Computed values

Calculations on HfGe4S6 [P-1, no. 2] with HSE06, on the structure from r2SCAN+rVV10 yield a HSE06 electronic dielectric constant of 8.79.

Calculations on TlGdTi2O6 [Pmn21, no. 31] with HSE06, on the structure from r2SCAN yield a HSE06 electronic dielectric constant of 6.07.

With HSE06, on the structure from r2SCAN, we obtain for Gd2Ge2O7 [P1, no. 1] a HSE06 electronic dielectric constant of 3.53.

Calculations on LiVS2 [P63/mmc, no. 194] with HSE06, on the structure from r2SCAN+rVV10 yield a HSE06 electronic dielectric constant of 9.95.

With HSE06, on the structure from r2SCAN, we obtain for CdTiO3 [Pnma] a HSE06 electronic dielectric constant of 5.71.

Calculations on CaTa2O6 [Pbcn, no. 60] with HSE06, on the structure from r2SCAN yield a HSE06 electronic dielectric constant of 3.84.

Calculations on LiLuSiO4 [Pnma] with HSE06, on the structure from r2SCANh yield a HSE06 electronic dielectric constant of 2.93.

Calculations on 2H-MoS2 [P63/mmc, no. 194] with HSE06, on the structure from r2SCAN+rVV10 yield a HSE06 electronic dielectric constant of 11.32. As measured, it has an electronic permittivity of 6.25 (2H, single crystal, along c, 298 K, infrared reflectance).

Calculations on GdAu3O6 [P63/mmc, no. 194] with HSE06, on the structure from r2SCAN yield a HSE06 electronic dielectric constant of 4.83.

With HSE06, on the structure from r2SCAN+rVV10, we obtain for Sb2S5 [Ama2, no. 40] a HSE06 electronic dielectric constant of 6.31.

With HSE06, on the structure from r2SCAN+rVV10, we obtain for Ca3SiO4I2 [P-1, no. 2] a HSE06 electronic dielectric constant of 3.40.

Calculations on CuCrS2 [R3m, no. 160] with HSE06, on the structure from r2SCAN+rVV10 yield a HSE06 electronic dielectric constant of 9.23.

With HSE06, on the structure from r2SCAN, we obtain for GdAlNb2O6 [C2] a HSE06 electronic dielectric constant of 6.40.

With HSE06, on the structure from r2SCAN, we obtain for LiNbSiO5 [Pnma, no. 62] a HSE06 electronic dielectric constant of 3.39.

With HSE06, on the structure from r2SCAN+rVV10, we obtain for alpha-Bi2O2(SeO3) a HSE06 electronic dielectric constant of 4.53.

With HSE06, on the structure from r2SCAN, we obtain for La3Ti2Ge4N11 [Pc, no. 7] a HSE06 electronic dielectric constant of 5.64.

With HSE06, on the structure from r2SCAN, we obtain for orthorhombic LiTiO(PO4) a HSE06 electronic dielectric constant of 3.36.

Calculations on Sn8Si4TeSe5S10 [P1, no. 1] with HSE06, on the structure from r2SCAN+rVV10 yield a HSE06 electronic dielectric constant of 7.55.

Calculations on MoPo2 [P63/mmc, no. 194] with HSE06, on the structure from r2SCAN+D4 yield a HSE06 electronic dielectric constant of 16.88.

With HSE06, on the structure from r2SCAN, we obtain for V2O3(SeO3)2 [P21/c, no. 14] a HSE06 electronic dielectric constant of 4.14.

Calculations on Sr3Ti2Ge(BO3)6 [P-1] with HSE06, on the structure from r2SCAN yield a HSE06 electronic dielectric constant of 3.29.

With HSE06, on the structure from r2SCAN, we obtain for CuGaTi2O6 [C2/m, no. 12] a HSE06 electronic dielectric constant of 4.14.

Calculations on argutite (GeO2) with HSE06, on the structure from B3LYP yield a HSE06 electronic dielectric constant of 3.92. When GeO2 (P42/mnm) is measured, the electronic permittivity is 4.4 (along c).

Calculations on SrGe5(P2Se6)3 [Pc, no. 7] with HSE06, on the structure from r2SCAN+rVV10 yield a HSE06 electronic dielectric constant of 7.52.